{"compound": "tetragonal GaSeTeTl", "space_group": "#99", "system": "under 4 GPa pressure", "method": "PET-OMAD-S (machine-learned potential)", "volume [Å³/atom]": 23}
{"compound": "antifluorite Na2S", "space_group": "Fm-3m", "method": "HSE03", "calculated bandgap energy [eV]": 3.3}
{"compound": "TiWCN", "space_group": "P3m1", "method": "DFT (PBE)", "ΔE_f [eV atom⁻¹]": -0.5}
{"compound": "tetragonal Ge2LaRu2", "space_group": "#139", "method": "PET-OMat-S (machine-learned potential)", "volume [Å³/atom]": 19}
{"compound": "tetragonal BaO6RuSrTi", "space_group": "#119", "method": "DFT (PBE)", "volume [Å³/atom]": 13}
{"compound": "Sr2CaHf3O9", "space_group": "P4/mmm", "method": "DFT (PBEsol)", "ΔE_f [eV atom⁻¹]": -3.3}
{"compound": "trigonal ordered AlP0.5As0.5", "space_group": "#156", "method": "DFT-LDA", "ρ [g/cm3]": 3.133, "avg. NN distance r_NN [Å]": 2.384, "cell length a [Å]": 3.904, "unit-cell parameter c [Å]": 19.26, "mean distance between the aluminum site and the 4 closest atoms [Å]": 2.397}
{"compound": "Ni2MnGa", "space_group": "Fm-3m", "method": "DFT (PBEsol)", "remark": "doubtful: it includes the strain energy of another functional's geometry", "ΔE_f [eV atom⁻¹]": -0.3, "expt.": "formation enthalpy = -119.2 kJ/mol, or -0.3089 eV/atom (298 K, direct reaction calorimetry)"}
{"compound": "orthorhombic MoReS2Te2", "space_group": "#44", "method": "DFT (PBEsol)", "calculated bandgap energy [eV]": 0.0}
{"compound": "rhombohedral NSiTi2", "space_group": "#166", "system": "(11-20) plane strained biaxially by +2.25%", "method": "r2SCAN meta-GGA", "volume [Å³/atom]": 13}
{"compound": "monoclinic ordered CdIn0.5Al1.5O4", "space_group": "#8", "system": "(001) plane strained biaxially by +3%", "method": "DFT (PBE)", "reciprocal of the direction-averaged inverse hole effective mass [m_0]": 2.486}
{"compound": "orthorhombic N5Nb2Ti3", "space_group": "#71", "system": "(001) in-plane biaxial strain of +2%, no out-of-plane cell relaxation", "method": "DFT (PBEsol)", "remark": "doubtful", "strain energy [meV/atom]": 16.68}
{"compound": "trigonal CdSeTe5Zn5", "space_group": "#156", "method": "SevenNet-l3i5 (machine-learned potential)", "remark": "without LO-TO splitting", "top zone-centre optical mode [cm-1]": 187}
{"compound": "rhombohedral MoRh", "space_group": "#166", "method": "DFT (PBEsol)", "remark": "doubtful", "mean magnitude of the group velocity on the Fermi surface [10⁵ m/s]": 6.062}
{"compound": "cubic CaO3W", "space_group": "#221", "system": "under 6 GPa pressure", "method": "rSCAN", "DOS within ~0.2 eV of E_F [states/eV per atom]": 0.311}
{"compound": "OPb", "system": "freestanding sheet, uniaxial strain of +3% in the sheet plane, transverse to the shortest primitive vector", "method": "DFT (PBE)", "E_vac − E_CBM [eV]": 2.0}
{"compound": "rhombohedral BiCuS2", "space_group": "#166", "method": "DFT (PBEsol)", "ΔE_f [eV atom⁻¹]": -0.2, "expt.": "BiCuS2 (Pnma): formation enthalpy = -138.2 kJ/mol (298 K, EMF)"}
{"compound": "CdZnTe2", "space_group": "I-42d", "method": "DFT (PBE)", "volume [Å³/atom]": 33}
{"compound": "spinel CdLu2S4", "system": "(001) plane strained biaxially by +0.8%", "method": "MACE-MPA-0 (machine-learned potential)", "volume [Å³/atom]": 25, "expt.": "unstrained CdLu2S4 (Fd-3m): volume = 23.41 Å³/atom (diffraction)"}
{"compound": "monoclinic ordered In0.4Ga0.2Al0.4Sb", "space_group": "#8", "system": "(001) plane strained biaxially by -1.5%", "method": "rSCAN", "volume [Å³/atom]": 31}
{"compound": "D019 Fe3Sn", "space_group": "P63/mmc", "system": "no spin", "method": "MS2", "DOS within ~0.2 eV of E_F [states/eV per atom]": 2.888}
{"compound": "ScAuGe", "space_group": "P63mc", "system": "+3% biaxial strain in the (11-20) plane, other dimensions held", "method": "DFT (PBEsol)", "remark": "doubtful: the average over energy may be far from the value at the Fermi level itself, and can even change the other way", "DOS within ~0.2 eV of E_F [states/eV per atom]": 0.318}
{"compound": "hexagonal ordered W0.25Mo0.75Se2", "space_group": "#187", "system": "(0001) plane strained biaxially by +1.5%", "method": "DFT (PBE)", "calculated bandgap energy [eV]": 0.8}
{"compound": "Pt3NiGe2Si2", "space_group": "Pm", "system": "-2.4% uniaxial strain along [001]", "method": "revPBE", "DOS within ~0.4 eV of E_F [states/eV per atom]": 0.297, "strain energy [meV/atom]": 3.440, "tension-positive uniaxial stress [GPa]": -3.104}